First-principles data

| compound | space group | system | method | remark | result | experimental value |
|---|---|---|---|---|---|---|
| TiZr2Si | R-3m | - | DFT-PBE | not the ground state | ρ 5.740 g/cc; average nearest-neighbour interatomic distance 2.892 angstrom; length of lattice vector a 4.727 angstrom; unit-cell parameter c 11.59 angstrom; average distance from the Si site to its 8 nearest neighbors 2.896 angstrom | - |
| Pb7Se6Te | C2/m | - | DFT-PBEsol | doubtful: the gap is so narrow that the bands may be inverted | directionally averaged hole effective mass (harmonic mean) 0.097 mₑ | - |
| orthorhombic InCuO | Aem2, #39 | -2% uniaxial strain parallel to [100] | DFT-PBE | - | D(E) averaged from about 0.4 eV below to about 0.4 eV above EF 0.194 states/eV per atom; strain energy Es 0.330 meV/atom; σ_uniaxial (tensile > 0) -0.280 GPa | - |
| NaCl-type lanthanum monosulfide | - | pressure: 4.5 GPa | PET-OMat-S (machine-learned potential) | - | cell volume per atom 24.1 A^3/atom | LaS (Fm-3m) at ambient pressure: volume 25.08 Å³/atom (diffraction) |
| FeBi2SnO6 | Cm | - | DFT-PBE | not the ground state | ρ 7.599 g/cc; average nearest-neighbour interatomic distance 2.037 angstrom; length of lattice vector a 6.084 angstrom; unit cell dimension b 5.918 angstrom; unit-cell parameter c 8.360 angstrom; conventional unit cell angle β 91.67 ° | - |
| monoclinic ordered CGe₁.₅Si₁.₅ | Cm, #8 | - | DFT-PBE | doubtful: it includes the strain energy of another functional's geometry | formation energy from the elements 0.36 eV atom⁻¹ | - |
| monoclinic SnPbBr₄ | P2/m, #10 | - | rev-vdW-DF2 | - | cell volume per atom 34.9 A^3/atom | - |
| trigonal LaYSc₂O₆ | P3̄m1, #164 | (0001) plane strained biaxially by -0.5% | DFT (r2SCAN) | - | strain energy Es 0.657 meV/atom; ⟨σ∥⟩ (tension positive) -1.272 GPa | - |
| YLuO3 | P3m1 | +3% biaxial strain in the (0001) plane | LAK | - | cell volume per atom 13.9 A^3/atom | - |
| trigonal LaGe₂SbTe₅ | P3m1, #156 | - | rev-vdW-DF2 | - | ρ 6.115 g/cc; average nearest-neighbour interatomic distance 3.021 angstrom; length of lattice vector a 4.342 angstrom; unit-cell parameter c 17.37 angstrom; average distance from the La site to its 6 nearest neighbors 3.198 angstrom | - |
| HfZrS4 | - | sheet, +3% biaxial strain in its plane | DFT-PBE | - | ionization potential 6.62 eV | - |
| Mg4Ga2O7 | P63/mmc | - | PBE0@PBE | - | theoretical Eg^dir 5.064 eV | - |
| orthorhombic Sc₆InN₇ | Immm, #71 | - | PET-MAD-S 1.6 (machine-learned potential) | - | modulus of rigidity (Hill average) 150.8 GPa; E_VRH 359.7 GPa | - |
| W3Mo2Si10 | C2/m | - | PET-OMat-S (machine-learned potential) | without LO-TO splitting | top zone-centre optical mode 429 cm-1 | - |
| rhombohedral IrAl₃ | R3̄m, #166 | uniaxial strain ∥ [11̄00]: -2.4%, transverse dimensions constant | PET-OMAD-S (machine-learned potential) | - | strain energy Es 5.529 meV/atom; σ_uniaxial (tensile > 0) -4.945 GPa | - |
| YSi2TaO8 | I-4m2 | +1.5% shear strain between [001] and [110] | HSE06@PBE | - | theoretical bandgap energy 5.49 eV | - |